Simulation summary

| Compound | Space group | Case | Functional | Remark | Result | measured |
|---|---|---|---|---|---|---|
| AlW3Ta4 | Pmmm | - | EAM (force field) | - | minimum optical phonon frequency ω_min at the Γ point (imaginary modes negative) 59.68 cm-1 | - |
| Cu2TeBr6 | R-3 | uniaxial strain ∥ [1-100]: +2.4% | HSE06+D3 | doubtful: the cell may not be fully relaxed | uniaxial stress (tension positive) 0.590 GPa | - |
| ZrSr2O3F2 | P4/nmm | in the Sr2TiO3F2 lattice | DFT-r2SCAN | - | minimum optical phonon frequency ω_min at the Γ point (imaginary modes negative) 50.40 cm-1; ⟨ε_∞⟩ 3.206; n_∞ (orientational average) 1.790; optical birefringence (extraordinary minus ordinary) -0.061 | - |
| TeO2 | Pmc21 | - | r²SCAN+D3(BJ) | without LO-TO splitting | highest Γ-point phonon frequency 809 cm-1 | TeO2 (P43212): highest zone-centre phonon = 786 cm⁻¹ (single crystal, 85 K, Raman scattering) |
| W2RuNi | Pmm2 | - | DFT-PBEsol | without LO-TO splitting | highest Γ-point phonon frequency 238 cm-1 | - |
| Zn2STe | P-4m2 | - | r²SCAN-L | - | formation energy per atom -0.68 eV atom⁻¹ | - |
| SrLaTi2O6 | I-42m | - | WC | - | DOS near E_F (about ±0.2 eV) 0.275 states/eV per atom | - |
| Mg2STe | I-42d | - | DFT-HSE06 | - | calculated bandgap 3.35 eV | - |
| Ta3NbNi2 | Amm2 | - | DFT-HSE06 | - | calculated bandgap 0.00 eV | - |
| NiPdGeSi | Pmn2_1 | - | DFT-PBEsol | - | minimum optical phonon frequency ω_min at the Γ point (imaginary modes negative) 100.3 cm-1; EPC constant λ 0.276; mean free path of electrons at 300 K 10.65 nm | - |
| ZnSiN2 | I-42d | - | PET-MAD-S 1.6 (machine-learned potential) | - | Hill shear modulus 121.3 GPa; Hill-averaged Young's modulus 303.8 GPa; c11 310.4 GPa; c12 145.3 GPa; c13 160.2 GPa; c33 290.3 GPa | - |
| NbInTlKTe4 | I222 | - | PET-OMat-S (machine-learned potential) | - | formation energy per atom -0.47 eV atom⁻¹ | - |